Calculated properties

crystal; symmetry; system; theory; calculated energy gap [eV]; measured
3C-SiC; F-43m; (110) surface, 6.2 Å film, hydrogen-capped; HSE06 hybrid DFT; 3.45; bulk SiC (3C, F-43m): band gap = 2.36 eV (300 K)
CuIn2PS2; I-4m2; (100) surface, 8.0 Å film; PBE+D3(BJ); 0.31; -
(110)-oriented rutile TiO2 surface; -; 9.6 Å thick; HSE06 hybrid DFT; 2.98; bulk TiO2 (rutile, P42/mnm): band gap = 3.0 eV (bulk)
trigonal Te; P3221; -; DFT (PBEsol); 0.00; band gap = 0.33 eV
trigonal ordered Ga0.5Al0.5As; P3m1; -; DFT (PBEsol); 0.70; -
(001)-oriented InTe-II surface; -; 12.6 Å thick; r2SCAN+SOC; 0.00; bulk InTe (I4/mcm): band gap = 0.22 eV (polycrystal, optical absorption)
ZrO2; -; (010) thin film, t ≈ 10 Å, outermost O atoms replaced with S; HSE06@PBE; 3.60; -
(11-20)-oriented trigonal Ga2NP surface; P3m1; 7.0 Å thick; WC; 1.10; -
triclinic Mg4Si3GeN8; P1; -; HSE06 hybrid DFT; 4.93; -
ferroelectric LiNbO3; R3c; -; HSE06@PBE; 5.45; band gap = 4.2 eV (trigonal, single crystal)
tetragonal ordered Hf0.5Zr0.5O2; I41/a; -; DFT (PBE); 4.28; -
TaNbO5; Pmc21; -; PBE0; 4.98; -
triclinic Mg4SnGeSi2N8; P1; -; DFT-LDA; 2.92; -
(100)-oriented tetragonal LaSi2NbO8 surface; I-4m2; 10.4 Å thick; WC; 2.32; -
orthorhombic ordered HgS0.2Te0.8; Imm2; -; DFT-LDA; 0.00; -
rhombohedral LaYGeI2; R3m; -; HSE06 hybrid DFT; 0.64; -